crystal	symmetry	case	functional	remark	result	experimental value
SrAg2Zn	R-3m	(11-20) surface, 9.1 Å film	WC	doubtful: it includes the strain energy of another functional's geometry	specific surface energy 0.8 J/m²	-
Bi3SbO7	P-1	Mg substituting for Bi (6-fold site), 1 in 12	DFT (LDA)	-	calculated largest energy gap near the Fermi level 2.041 eV; calculated occupied-unoccupied gap 0.153 eV	undoped Bi3SbO7 (P-1): band gap 2.71 eV (powder, UV-vis diffuse reflectance)
W2ReMo2S6Se4	Cm, #8	-	r2SCAN+D3(BJ)	-	mean density of states in a window of roughly ±0.4 eV centred on E_F 0.344 states/eV per atom; E_mix (ref. W2Mo3S6Se4 and W2Re3S6Se4, both Cm) 20.54 meV/atom	-
Au2Ag8Zn	-	(001) film, around 12 Å in thickness, indices relative to the ordered structure's axes, outermost Ag exchanged for Mg	DFT-PBEsol	-	calculated electronic band gap 0.0 eV	-
Co2Ni2InSb	P-6m2	(11-20) surface, 6.4 Å film	DFT-PBEsol	not the ground state	mean density of states in a window of roughly ±0.2 eV centred on E_F 1.319 states/eV per atom; DOS spin polarization near E_F -55.18 %; maximum spin magnetic moment on a single atom 1.639 Bohr magnetons	-
LiCN4H2O	P-1, #2	sheet, 1 layer thick	r2SCAN+D3(BJ)	-	EA 1.4 eV	-
Ti5Al2CN2	R-3m, #166	-	DFT-PBEsol	-	mean density of states in a window of roughly ±0.4 eV centred on E_F 0.432 states/eV per atom	-
Mg2HgO3	C2/m, #12	-	DFT (LDA)	doubtful: it includes the strain energy of another functional's geometry	E_mix (ref. HgO and MgO, both P3221) 112.9 meV/atom	-
EuI2	Pbca	(010) surface, 14.8 Å film	DFT (r2SCAN)	-	IP 4.6 eV	-
CaRuCoSi2	I-4m2, #119	-	MS-B86bl	-	mean density of states in a window of roughly ±0.2 eV centred on E_F 0.542 states/eV per atom	-
TaVO5	P4/nmm, #129	neutral vanadium on the Ta site, 28-atom simulation cell, with respect to the elemental phases	DFT-PBEsol	doubtful	formation energy E_f 2.6 eV	-
Ge2Si3C2	R3m, #160	As_Ge (site 1 of 4), 1 out of 12	hybrid DFT (HSE06)	-	substitutional energy -0.2 eV	-
(110)-oriented BiSO3F surface	P21/m, #11	7.6-Å-thick slab	HSEsol+SOC	-	calculated minimum direct energy gap 3.852 eV	-
Zr2Pt2GaBi	I-42d, #122	-	DFT-PBEsol	-	effective mass of electrons 0.82 m_e	-
Pt2Co5Al7	P2/m, #10	-	BEEF-vdW	-	E_f -0.7 eV/atom	-
Sr2CuO3	Immm, #71	Pt_Cu, 1 out of 5	DFT-PBEsol	-	substitutional energy 0.1 eV	-
(10-10)-oriented Hf2NiAsP surface	P63/mmc, #194	6.5-Å-thick slab	HISS	-	calculated electronic band gap 0.0 eV	-
(010)-oriented Ca2Mn2P2N surface	C2/m, #12	3.7-Å-thick slab	hybrid DFT (HSE06)	-	work function φ 3.7 eV	-
Sr2CaCu2	P4/mbm, #127	-	DFT (r2SCAN)	-	mean density of states in a window of roughly ±0.4 eV centred on E_F 0.622 states/eV per atom	-
(11-20)-oriented Sc3S2 surface	R-3m, #166	3.6-Å-thick slab	HISS	doubtful: it includes the strain energy of another functional's geometry	specific surface energy 1.3 J/m²	-
(100)-oriented Ca6ZnGa surface	I4/mmm, #139	13.1-Å-thick slab	SG4	doubtful: it includes the strain energy of another functional's geometry	specific surface energy 0.6 J/m²	-
TaNb3Mo	P-1, #2	-	DFT-PBEsol	-	bulk modulus B_0 203 GPa	-
ZrPt6Ag	P4/mmm, #123	Zn_Pt (next to 4 Ag and 8 Pt), with 8.33% zinc	DFT (r2SCAN)	-	mean density of states in a window of roughly ±0.4 eV centred on E_F 0.604 states/eV per atom	-
Sr7CaSb2As2	C2, #5	middle dopant pair	MS-PBEl	-	mean density of states in a window of roughly ±0.4 eV centred on E_F 0.460 states/eV per atom	-
Ni5Ag3	Cmmm, #65	-	N12	-	net spin moment 0.2 Bohr magnetons per atom	-
(110)-oriented Cu2GeSe3 surface	Cmc21, #36	11.7-Å-thick slab	hybrid DFT (HSE06)	-	calculated minimum direct energy gap 1.453 eV	bulk Cu2GeSe3 (Imm2): band gap 0.78 eV
HfGe3Si2N8	R3m, #160	v_N^{×} (next to 2 Ge, 1 Hf and 1 Si), 28-atom supercell	DFT (LDA)	-	calculated largest energy gap near the Fermi level 0.448 eV; calculated occupied-unoccupied gap 0.000 eV	-
kyanite (Al2SiO5)	-	Li_Si (site 2 of 2), 1 out of 8	DFT (r2SCAN)	doubtful: the cell isn't fully relaxed	substitutional energy 10.0 eV	-
Nb3Ni5Sb5	C2, #5	Ni_Nb^{×} (site 2 of 2), 26-atom supercell	PBEsol+SOC	-	maximum spin magnetic moment on a single atom 0.353 Bohr magnetons; max. abs. orbital moment on a single atom 0.042 Bohr magnetons	-
TiNbSi	P31m, #157	Mo_Ti, 1 out of 9	rev-vdW-DF2	doubtful: it includes the strain energy of another functional's geometry	substitutional energy 0.9 eV	-
RbLaS2	R-3m	(11-20) surface, 8.5 Å film	WC	-	specific surface energy 0.7 J/m²	-
(11-20)-oriented Ni2AgCuIn2 surface	P3m1, #156	4.3-Å-thick slab	DFT (r2SCAN)	-	average distance from each atom to its closest neighbor 2.528 Å; slab thickness between the outermost nuclei 2.884 Å; minimum interatomic distance 2.397 Å	-